With HSE06, we obtain for post-perovskite Fe2O3 (space group Cmcm, no. 63) a maximum on-site magnetic moment of 3.97 Bohr magnetons, a Js of 0.00 T and an energy change from FM to the most stable non-FM ordering of -147 meV per magnetic atom. In experiments on Fe2O3 (maghemite (γ)), the saturation magnetisation is 0.511 T (297 K). In experiments on Fe2O3 (α, corundum, R-3c), the ordered moment is 5 μB (for Fe).
With r2SCANh, we obtain for Ge15OsO32 (space group C2) (remark: the magnetic order is undecided) a maximum on-site magnetic moment of 0.98 Bohr magnetons and a Js of 0.05 T.
Calculations on LiMnScWO6 (space group R3) with HSE06 yield a maximum on-site magnetic moment of 4.11 Bohr magnetons, a Js of 0.00 T and an energy change from FM to the most stable non-FM ordering of -5 meV per magnetic atom.
Calculations on ZrMnGe (zirconium manganese germanide) (space group P63mc, no. 186) with r2SCAN yield a maximum on-site magnetic moment of 3.49 Bohr magnetons, a Js of 0.76 T, a magnitude of the spin polarisation P at the Fermi energy of 22 % and an energy change from FM to the most stable non-FM ordering of 27 meV per magnetic atom.
With r2SCAN, we obtain for SrIr8O20 (strontium iridium oxide) (space group P-421m, no. 113) a maximum on-site magnetic moment of 0.37 Bohr magnetons, a Js of 0.00 T and an energy change from FM to the most stable non-FM ordering of -35 meV per magnetic atom.
With r2SCAN, we obtain for Fe8AuB8 (space group Pmmn) (remark: the magnetic order is undecided) a maximum on-site magnetic moment of 2.06 Bohr magnetons, a Js of 1.23 T, a magnitude of the spin polarisation P at the Fermi energy of 47 % and an energy change from FM to the most stable non-FM ordering of 0.0 meV per magnetic atom.
With r2SCAN, we obtain for Nb2VO6 (niobium vanadium oxide) (space group P42/mnm, no. 136) a maximum on-site magnetic moment of 1.89 Bohr magnetons, a Js of 0.00 T and an energy change from FM to the most stable non-FM ordering of -15.5 meV per magnetic atom.
Calculations on ScTaGe (space group I4/mmm) with r2SCAN (remark: the magnetic order is undecided) yield a maximum on-site magnetic moment of 0.18 Bohr magnetons, a Js of 0.00 T, a magnitude of the spin polarisation P at the Fermi energy of 0.00 % and an energy change from FM to the most stable non-FM ordering of -3 meV per magnetic atom.
With r2SCAN+rVV10, we obtain for KLa4Ti12Bi18 (space group Cmmm) (remark: the magnetic order is undecided) a maximum on-site magnetic moment of 0.08 Bohr magnetons, a Js of 0.01 T and a magnitude of the spin polarisation P at the Fermi energy of 1 %.
Calculations on Ti2CoAl3 (space group P4/mmm) with r2SCAN yield a maximum on-site magnetic moment of 0.71 Bohr magnetons, a Js of 0.00 T, a magnitude of the spin polarisation P at the Fermi energy of 0.00 % and an energy change from FM to the most stable non-FM ordering of -6 meV per magnetic atom.
Calculations on Ca2RuO4 (calcium ruthenium oxide) (space group P21/c, no. 14) with r2SCAN yield a maximum on-site magnetic moment of 1.12 Bohr magnetons, a Js of 0.27 T, a magnitude of the spin polarisation P at the Fermi energy of 100 % and an energy change from FM to the most stable non-FM ordering of 6 meV per magnetic atom. As measured, Ca2RuO4 (Pbca) has an ordered moment of 1.3 μB (for Ru, by neutron diffraction, on a powder).
With r2SCAN+U, we obtain for Ba2NiNbO6 (barium nickel niobium oxide) (space group R-3m, no. 166) (remark: the magnetic order is undecided) a maximum on-site magnetic moment of 1.57 Bohr magnetons, a Js of 0.09 T, a magnitude of the spin polarisation P at the Fermi energy of 100 % and an energy change from FM to the most stable non-FM ordering of 0.0 meV per magnetic atom.
With r2SCAN+U, we obtain for NiV2O6 (nickel vanadium oxide) (space group P2/m, no. 10) (remark: the magnetic order is undecided) a maximum on-site magnetic moment of 1.68 Bohr magnetons, a Js of 0.22 T and an energy change from FM to the most stable non-FM ordering of 0.0 meV per magnetic atom.
Calculations on Ba1 Fe1 O9 Si3 (space group Ama2, no. 40) with r2SCAN+U yield a maximum on-site magnetic moment of 3.46 Bohr magnetons, a Js of 0.00 T and an energy change from FM to the most stable non-FM ordering of -9 meV per magnetic atom.
With r2SCAN, we obtain for the Fe-Ni-Zn compound FeNi2Zn (space group I4/mmm, no. 139) a maximum on-site magnetic moment of 3.11 Bohr magnetons, a Js of 1.05 T, a magnitude of the spin polarisation P at the Fermi energy of 4 % and an energy change from FM to the most stable non-FM ordering of 71 meV per magnetic atom.
With r2SCAN, we obtain for Cu12Co2Te13 (space group P1) (remark: the magnetic order is undecided) a maximum on-site magnetic moment of 2.08 Bohr magnetons, a Js of 0.00 T, a magnitude of the spin polarisation P at the Fermi energy of 0.00 % and an energy change from FM to the most stable non-FM ordering of -2 meV per magnetic atom.
Calculations on B1 Ca8 O48 Ru8 Sr8 Y7 (space group P1, no. 1) with HSE06 (remark: the magnetic order is undecided) yield a maximum on-site magnetic moment of 1.67 Bohr magnetons, a Js of 0.00 T and an energy change from FM to the most stable non-FM ordering of -17 meV per magnetic atom.
Calculations on NbF4 (niobium fluoride) (space group I4/mmm, no. 139) with r2SCAN+rVV10 yield a maximum on-site magnetic moment of 0.41 Bohr magnetons, a Js of 0.00 T and an energy change from FM to the most stable non-FM ordering of -96 meV per magnetic atom.
Calculations on PtIr2O6 (space group P42/mnm) with r2SCAN yield a maximum on-site magnetic moment of 0.28 Bohr magnetons, a Js of 0.17 T, a magnitude of the spin polarisation P at the Fermi energy of 16 % and an energy change from FM to the most stable non-FM ordering of 4 meV per magnetic atom.
With r2SCAN, we obtain for CoNi2Ga3 (space group P-3m1) a maximum on-site magnetic moment of 1.25 Bohr magnetons, a Js of 0.00 T, a magnitude of the spin polarisation P at the Fermi energy of 0.00 % and an energy change from FM to the most stable non-FM ordering of -12 meV per magnetic atom.
With r2SCAN+rVV10, we obtain for Ca3 Co8 Ga1 Ge7 K1 Sr1 (space group I4mm, no. 107) (remark: the magnetic order is undecided) a maximum on-site magnetic moment of 0.65 Bohr magnetons, a Js of 0.00 T, a magnitude of the spin polarisation P at the Fermi energy of 0.00 % and an energy change from FM to the most stable non-FM ordering of -2 meV per magnetic atom.
Calculations on tetragonal spinel FeCr2O4 with r2SCAN+U yield a maximum on-site magnetic moment of 3.32 Bohr magnetons, a Js of 0.31 T and an energy change from FM to the most stable non-FM ordering of -38 meV per magnetic atom. In experiments on FeCr2O4 (Fd-3m), the saturation moment per atom is 0.1143 μB (powder).
Calculations on Sc3Al (space group P4/mmm) with r2SCAN yield a maximum on-site magnetic moment of 0.72 Bohr magnetons, a Js of 0.00 T, a magnitude of the spin polarisation P at the Fermi energy of 0.00 % and an energy change from FM to the most stable non-FM ordering of -5 meV per magnetic atom.
Calculations on UPt2Si2 (uranium platinum silicide) (space group P4/nmm, no. 129) with r2SCAN yield a maximum on-site magnetic moment of 2.45 Bohr magnetons, a Js of 0.00 T, a magnitude of the spin polarisation P at the Fermi energy of 0.00 % and an energy change from FM to the most stable non-FM ordering of -83 meV per magnetic atom. In the lab, it shows an ordered moment of 1.67 μB (for U).
Calculations on Ti3W7N12 (space group P-31m) with r2SCAN (remark: the magnetic order is undecided) yield a maximum on-site magnetic moment of 0.56 Bohr magnetons, a Js of 0.04 T and a magnitude of the spin polarisation P at the Fermi energy of 23 %.
With HSE06, we obtain for RaMo6O12 (space group C2/m) (remark: the magnetic order is undecided) a maximum on-site magnetic moment of 0.59 Bohr magnetons and a Js of 0.00 T.
With r2SCAN+U+rVV10, we obtain for As1 Na1 Ni1 O4 (space group R-3, no. 148) a maximum on-site magnetic moment of 1.71 Bohr magnetons, a Js of 0.00 T and an energy change from FM to the most stable non-FM ordering of -5 meV per magnetic atom.
With r2SCAN, we obtain for B1 Fe5 Si2 (space group I4/mcm, no. 140) a maximum on-site magnetic moment of 2.34 Bohr magnetons, a Js of 0.00 T, a magnitude of the spin polarisation P at the Fermi energy of 0.00 % and an energy change from FM to the most stable non-FM ordering of -5 meV per magnetic atom.
Calculations on As4 Co2 Cs1 La1 Ni2 (space group P-4m2, no. 115) with r2SCAN yield a maximum on-site magnetic moment of 1.54 Bohr magnetons, a Js of 0.00 T, a magnitude of the spin polarisation P at the Fermi energy of 0.00 % and an energy change from FM to the most stable non-FM ordering of -28 meV per magnetic atom.
Calculations on Ca3V17O20 (calcium vanadium oxide) (space group R-3m, no. 166) with r2SCAN+U yield a maximum on-site magnetic moment of 2.25 Bohr magnetons, a Js of 0.08 T and an energy change from FM to the most stable non-FM ordering of -280 meV per magnetic atom.
With r2SCAN, we obtain for TiTaN2 (titanium tantalum nitride) (space group P63/mmc, no. 194) (remark: the magnetic order is undecided) a maximum on-site magnetic moment of 0.28 Bohr magnetons, a Js of 0.13 T, a magnitude of the spin polarisation P at the Fermi energy of 5 % and an energy change from FM to the most stable non-FM ordering of 2.5 meV per magnetic atom.
Calculations on Cr3 Hf1 In2 Se16 Ti2 Tl4 (space group C2, no. 5) with r2SCAN (remark: the magnetic order is undecided) yield a maximum on-site magnetic moment of 2.92 Bohr magnetons, a Js of 0.00 T, a magnitude of the spin polarisation P at the Fermi energy of 0.00 % and an energy change from FM to the most stable non-FM ordering of -7 meV per magnetic atom.